DFT results

Cu$_2$C$_2$N$_2$SeS (Pc), 2 + 2 superlattice by PBEsol+D3(BJ) -> calculated band gap 2.2 eV
ZrTiGe2 (Pmma) by WC -> volume 17 Å³/atom
Ca$_2$Sn$_4$Se$_3$S$_3$ (P2/m), 1 + 1 superlattice by HSE -> volume 26 Å³/atom
Cr2Co2SiGe (P-3m1), 2 + 2 superlattice by GGA-PBEsol -> energy of formation -0.2 eV/atom
TiAg$_3$ (Pmmn) by DFT-LDA (remark: doubtful: it includes the strain energy of another functional's geometry) -> energy of formation 0.0 eV/atom
Li$_2$LaYCu$_4$P$_4$ (P$\bar{3}$m1), 1 + 1 superlattice by PET-MAD-S 1.6 (machine-learned potential) -> volume 16 Å³/atom
YbNi2As2 (I4/mmm) by r²SCAN -> energy of formation -0.8 eV/atom
NaInAs (C2/m) by r²SCAN -> energy of formation -0.5 eV/atom
KAuAl$_2$O$_4$ (P$\bar{6}$m2), 1 + 1 superlattice by HSEsol -> calculated band gap 2.2 eV
Ti$_2$Ni$_2$SiGe (P2$_1$/m), 2 + 2 superlattice by GGA-PBEsol -> bulk modulus 181 GPa
Ta$_4$ReWMn$_2$ (Pmm2) by r²SCAN -> density of states within about 0.4 eV of the Fermi level 0.446 states/eV per atom
Pd$_2$B (Pnnm) by HSE -> density of states within about 0.4 eV of the Fermi level 0.211 states/eV per atom, shear modulus (Hill average) 56.05 GPa, Young's modulus (Hill average) 152.8 GPa, Poisson's ratio (Hill average) 0.363, longitudinal speed of sound in a polycrystal 5.147 km/s, transverse speed of sound in a polycrystal 2.385 km/s
B27 TiSi by r²SCAN -> energy of formation -0.8 eV/atom; vs experiment: formation enthalpy -143 kJ/mol (mass spectrometry)
LaFI$_2$, two-dimensional structure, two layers, parallel, I over I by HSE06+D3 -> calculated band gap 3.8 eV
Na$_2$SrSeS (P3m1), 1 + 1 superlattice by PET-OMat-S (machine-learned potential) -> energy of formation -1.5 eV/atom
TiNbNi$_2$Cu$_2$ (P$\bar{3}$m1) by SCAN -> density of states within about 0.4 eV of the Fermi level 0.863 states/eV per atom
LaPd$_2$SbAs (P4/nmm) by GGA-PBEsol -> calculated band gap 0.0 eV
PdGa (Pm$\bar{3}$m) by HSE -> Poisson's ratio (Hill average) 0.402, longitudinal speed of sound in a polycrystal 4.324 km/s, transverse speed of sound in a polycrystal 1.750 km/s, elastic Debye temperature 241.0 K
SrMgCoGa$_2$ (P4/mmm) by SOGGA (remark: doubtful) -> largest spin moment on one atom 0.087 μB
LaCN2Cl (P21/m) by GGA-PBEsol -> mean electron mass 2.02 m_e
NbFe$_2$Pt (P4/mmm) by GGA-PBEsol -> net moment 0.7 μB/atom
VMoWSi$_3$C$_6$ (P3m1), 1 + 1 superlattice by r²SCAN -> density 5.931 g/cm³, mean distance to the nearest neighbour 1.917 Å, lattice constant a 3.103 Å, lattice constant c 16.35 Å, mean distance from Mo to its 4 nearest neighbours 2.042 Å, mean distance from W to its 4 nearest neighbours 2.052 Å
MgSe (P4$_2$/mnm) by HSE -> mean electron mass 0.22 m_e
Pb2H2O2ClBr (P3m1) by r²SCAN -> density 6.003 g/cm³, mean distance to the nearest neighbour 1.818 Å, lattice constant a 4.192 Å, lattice constant c 10.25 Å, mean distance from Pb to its 3 nearest neighbours 2.506 Å
Ti$_2$Ru$_3$BiSb (R3m), 2 + 2 superlattice by MVS -> mean electron mass 0.72 m_e
Li3AgH4S4 (P2) by HSE -> density 2.196 g/cm³, mean distance to the nearest neighbour 1.733 Å, lattice constant a 5.651 Å, lattice constant b 5.654 Å, lattice constant c 6.180 Å, β of the conventional cell 91.76 °
InGa$_2$AsPSb (Pmm2), 1 + 1 superlattice by GGA-PBEsol -> volume 25 Å³/atom
Mg$_2$SeS (Pca2$_1$), 2 + 2 superlattice by TASK (remark: doubtful) -> hole mass (harmonic mean over directions) 0.940 m_e
L12 FePt3 (Pm-3m) by MVS (remark: not the ground state) -> net moment 1.3 μB/atom; vs experiment: Fe0.25Pt0.75 (alloy, Fm-3m): saturation moment per atom 0.94 μB (4.2 K, magnetization)
Cu3Au-type CrPt$_3$ by PBEsol+SOC -> net moment 0.7 μB/atom; vs experiment: saturation moment per atom 0.63 μB (spontaneous magnetization)
Ba$_2$Ga$_6$SiGe (Aem2), 2 + 2 superlattice by PET-MAD-S 1.6 (machine-learned potential) -> volume 22 Å³/atom
La$_2$Au$_8$InAg (P$\bar{4}$m2), 2 + 2 superlattice by WC -> calculated band gap 0.0 eV